First-principles data

Calculations on Ba4CaS5 [I4/mmm] with PET-OMat-S+D3(BJ) (machine-learned potential) yield a B0 of 46 GPa.
With LDA+SOC, we obtain for ordered Ga0.75Al0.25P [P-4m2] ((001) biaxial strain, ε∥ = +1.5%, ε⊥ = 0) a calculated minimum direct band gap of 1.442 eV.
With r2SCAN+D3(BJ), we obtain for SnGe3S2Se6 [Pm] an average volume per atom of 23.0 Å^3/atom.
Calculations on AgGaSn2 intermetallic [P4/mmm] with GGA-PBEsol yield a lowest zone-center optical phonon frequency (negative if imaginary) of 42.07 cm^-1.
With HISS, we obtain for the europium zinc gallium silicide EuZn2GaSi [I4mm] a net spin moment of 1.41 μ_B/atom.
Calculations on HfTaPt10 [C2/m] (-2% biaxial strain in the (001) plane) with HSE06 yield an average volume per atom of 15.4 Å^3/atom.
Calculations on the hafnium vanadium sulfide HfV2S6 [P-31m] with rVV10 yield a net spin moment of 0.22 μ_B/atom.
With HISS, we obtain for ordered PbS0.8Te0.2 [I-4m2] an average volume per atom of 37.6 Å^3/atom.
Calculations on the cobalt chromium oxide CoCrO3 [R-3] with rVV10+U yield a maximum site-projected spin moment of 3.166 Bohr magnetons.
With optPBE-vdW, we obtain for VW3CN3 [Amm2] a density of states N(E) averaged over approximately EF ± 0.2 eV of 0.442 states/eV per atom.
Calculations on the molybdenum titanium carbide MoTi3C4 [I4/mmm] with r2SCAN+SOC yield an average volume per atom of 10.1 Å^3/atom.
With GGA-PBEsol, we obtain for the aluminum gallium telluride AlGaTe3 [Cc] a longitudinal acoustic velocity (polycrystalline average) of 3.102 km s⁻¹, an aggregate shear-wave velocity VS of 1.819 km s⁻¹ and a θD from the mean sound velocity of 191.2 K.
Calculations on L12 VPt3 (ε_[001] = +1.5%, uniaxial) with HISS (remark: doubtful) yield a net spin moment of 0.32 μ_B/atom. Experiment gives unstrained VPt3 (Pm-3m) a saturation moment per atom of 0.025 μB (4.2 K, high-field magnetization to 150 kOe).
Calculations on Tl3In2Cl2Br3 [Cm] (-1.2% biaxial strain parallel to (001)) with RS-DDH yield a calculated minimum direct band gap of 3.129 eV.
Calculations on the barium zirconium oxide Ba4Zr3O10 [I4/mmm] with WC yield an average volume per atom of 15.5 Å^3/atom.
Calculations on the sodium magnesium tin selenide Na2MgSnSe4 [I-4] with MACE-MPA-0 (machine-learned potential) (remark: doubtful: it relaxed to a cell whose proportions differ from the given one's by over 8%) yield a Voigt–Reuss–Hill shear modulus of 6.91 GPa, an E_Hill of 18.97 GPa, an elastic tensor component C11 of 42.46 GPa, an elastic tensor component C12 of 21.63 GPa, an elastic tensor component C13 of 23.73 GPa and an elastic tensor component C33 of 22.46 GPa.